With PBE, we obtain for RuGe in Pm-3m a volume of 14.0 Å³/atom.

With SevenNet-l3i5 (machine-learned potential), we obtain for Sc2CO in P-6m2 a volume of 14.2 Å³/atom.

Calculations on La4N3F3 in P2/m with r2SCAN yield a volume of 17.7 Å³/atom.

With AM05, we obtain for ζ-FeZn13 (biaxial ε∥ = +1%, (001) plane) a volume of 13.4 Å³/atom. Experimentally, unstrained FeZn13 (C2/m) has a volume of 14.66 Å³/atom (293 K, diffraction).

With Stillinger-Weber (force field), we obtain for ordered Hg0.5Cd0.5Se0.5Te0.5 in I-4m2 a volume of 30.8 Å³/atom.

Calculations on HfTaC2 in P-4m2 (biaxial ε∥ = -2%, (100) plane) with PBEsol yield a volume of 14.3 Å³/atom.

With PBEsol, we obtain for Cu6Ir3Pt in P-6m2 (biaxial ε∥ = +2.4%, (0001) plane) a volume of 13.2 Å³/atom.

Calculations on HgZn4S3Se2 in R3m with PBE yield a volume of 23.3 Å³/atom.

With PBE, we obtain for hexagonal BaTiS3 in P63/mmc (P = 1.5 GPa) a volume of 22.6 Å³/atom. In the lab, BaTiS3 (P63/mmc) at ambient pressure shows a volume of 22.92 Å³/atom (diffraction).

Calculations on ZrSi2Ge3 in Cm with PBEsol yield a volume of 20.2 Å³/atom.

Calculations on Ag6SiMoO8 in R3 (+2.25% biaxial strain in the (10-10) plane) with PBE yield a volume of 16.0 Å³/atom.

With PBEsol, we obtain for HfSnO4 in P4/mmm a volume of 10.8 Å³/atom.

Calculations on Ti5MoIr6 in Pm (biaxial ε∥ = +0.75%, (010) plane) with PET-OMAD-S (machine-learned potential) yield a volume of 14.8 Å³/atom.

Calculations on ordered Ge0.125Si0.875 in Amm2 with PBEsol yield a volume of 20.4 Å³/atom.

With PBEsol, we obtain for Rb2Au2Zr2PN3 in Fmm2 a volume of 24.9 Å³/atom.

Calculations on YTe in P-6m2 (biaxial ε∥ = +0.75%, (0001) plane) with SCAN yield a volume of 29.8 Å³/atom. In the lab, unstrained YTe (Fm-3m) shows a volume of 28.30 Å³/atom (diffraction).

With PBEsol, we obtain for TiTaO4 in Cmc21 (P = 5 GPa) a volume of 11.3 Å³/atom.

With PBEsol, we obtain for AgLiCl2 in R-3m a volume of 18.4 Å³/atom.

Calculations on wurtzite Si0.5Ge0.5 in P63mc with revPBE yield a volume of 22.8 Å³/atom.

With MACE-MPA-0 (machine-learned potential), we obtain for ordered Mg0.75Zn0.25O in R-3m (under uniaxial strain of -1% in the [11-20] direction) a volume of 9.7 Å³/atom.

With PBE, we obtain for Ag2Al3 in P-3m1 (under uniaxial strain of -3% in the [0001] direction) a volume of 17.9 Å³/atom.

Calculations on LiBaLaHf3O9 in P3m1 with PBE yield a volume of 14.4 Å³/atom.

Calculations on ordered Sn0.25Si0.75 in P3m1 with LDA yield a volume of 22.8 Å³/atom.

Calculations on PdIr in R-3m (biaxial ε∥ = -1.2%, (0001) plane) with PBE yield a volume of 14.6 Å³/atom.